formula  space group  system  method  cell volume per atom [Å³ per atom]  expt.
Hf5CN4  R-3m, No. 166  -  r2SCAN meta-GGA  11.8  -
Li3YBi2Se2S4  P-3m1  -  r²SCAN+D4  21.7  -
GaGe4Si3  P-43m, No. 215  without spin polarization  r2SCAN meta-GGA  21.8  -
Bi2SeS2  R-3m, No. 166  -  r²SCAN+D4  27.4  -
GaRuTh  P-62m, No. 189  -  r2SCAN meta-GGA  20.1  -
ThAc3  P4/mmm, No. 123  -  r2SCAN meta-GGA  41.8  -
HgSrNa2Sb2  P2_1/m, No. 11  -  r²SCAN+rVV10  29.2  -
RbAlO2 (rubidium aluminate)  I-42d, No. 122  -  r2SCAN meta-GGA  15.5  RbAlO2 (Fd-3m): volume 15.47 Å³/atom (diffraction)
In2Cd2YLa  P3m1, No. 156  -  GGA-PBEsol  25.5  -
TlTeO2F  Cm  -  DFT-LDA  17.1  -
CsScTi2O6  Imm2  -  r2SCAN meta-GGA  15.1  -
HgSrLi12  Fm-3c, No. 226  -  r2SCAN meta-GGA  22.9  -
PdMg2Si2  I4_1/amd, No. 141  -  GGA-PBEsol  16.8  -
OsFeTiSi  P4/nmm, No. 129  -  r2SCAN meta-GGA  12.5  -
GaNaTe2  I4/mcm, No. 140  -  r²SCAN+rVV10  28.3  -
Be6Rh4Sc  P-6m2, No. 187  -  r2SCAN meta-GGA  11.7  -
BaSi7  C2/m, No. 12  -  r²SCAN+rVV10  19.9  -
TlCaLi  Pnma, No. 62  -  r2SCAN meta-GGA  25.6  -
GaCoPr2O6  R-3, No. 148  -  r²SCAN+U  11.2  -
BiLuLaO2  C2/m, No. 12  -  r²SCAN+rVV10  20.9  -
TcTaSr2O6  Fm-3m, No. 225  -  GGA-PBEsol  12.6  -
MgSb2Se4  Fd-3m, No. 227  -  r²SCAN+rVV10  28.0  -
Ba2Al2GeSi  P-6m2  -  r²SCAN+rVV10  27.8  -
RaIF  P4/nmm, No. 129  -  r2SCAN meta-GGA  31.4  -